We ran r2SCAN on K3O4V (I-42m) and found that its V/N is 18.5 A^3/atom. Experimentally, it has a volume of 17.82 Å³/atom (diffraction).
When CrFeKP2 (P4/nmm) is calculated with r2SCAN, the V/N is 20.4 A^3/atom.
When LiLuO2 (I4_1/amd) is calculated with PBE0, the V/N is 12.0 A^3/atom.
We ran r2SCANh on GeO6Pb2Ti (P4mm) and found that its V/N is 13.0 A^3/atom.
We ran r2SCAN+rVV10 on BaHgSe2 (Pmc21) and found that its V/N is 31.4 A^3/atom. In experiments on BaHgSe2 (Pmc21), the volume is 30.76 Å³/atom (153 K, diffraction).
When SnMoF6 (R-3) is calculated with r2SCAN+U, the V/N is 16.4 A^3/atom.
We ran r2SCAN0 on B2F7Rb (Cm) and found that its V/N is 15.9 A^3/atom.
We ran r2SCAN on Th2CuGa6 (Fm-3m) and found that its V/N is 19.6 A^3/atom.
When K3NpF8 (I4/mmm) is calculated with r2SCAN, the V/N is 16.9 A^3/atom.
We ran r2SCAN on F6ScTl3 (Fm-3m) and found that its V/N is 19.5 A^3/atom.
We ran r2SCANh on LiMgP (P6_3mc) and found that its V/N is 18.0 A^3/atom.
When C14 TaV2 is calculated with r2SCAN, the V/N is 14.9 A^3/atom. When TaV2 (Fd-3m) is measured, the volume is 15.29 Å³/atom (diffraction).
When K4O4Pb (P-1) is calculated with r2SCAN, the V/N is 20.8 A^3/atom. When it is measured, the volume is 20.79 Å³/atom (diffraction).
We ran r2SCAN on ZrMnFe3P2 (Pmn21) and found that its V/N is 12.8 A^3/atom.
When O3RhSc (R-3) (spin-unpolarized) is calculated with r2SCAN, the V/N is 11.1 A^3/atom.
When AlLiS2 (R-3m) is calculated with r2SCAN, the V/N is 15.9 A^3/atom.
We ran r2SCAN+U on CuMnF4 (Pmc21) and found that its V/N is 13.3 A^3/atom.
When beta-BaCu4S3 is calculated with r2SCAN+rVV10, the V/N is 17.6 A^3/atom. In experiments on it, the volume is 18.24 Å³/atom (diffraction).
When B2SSe (R-3m) is calculated with r2SCAN+rVV10, the V/N is 15.0 A^3/atom.
We ran r2SCAN on B3LaO6 (R3) and found that its V/N is 8.7 A^3/atom. When B3LaO6 (C2/c) is measured, the volume is 10.53 Å³/atom (diffraction).
When CoPt2S4 (Fd-3m) is calculated with r2SCAN, the V/N is 17.0 A^3/atom.
When halite (ClNa) is calculated with PBE, the V/N is 23.1 A^3/atom. As measured, it has a volume of 22.19 Å³/atom (diffraction).
When Bi2K2Pt (P4/mbm) is calculated with r2SCAN+rVV10, the V/N is 30.6 A^3/atom.
When AlBaGe (P-6m2) is calculated with r2SCAN, the V/N is 28.5 A^3/atom.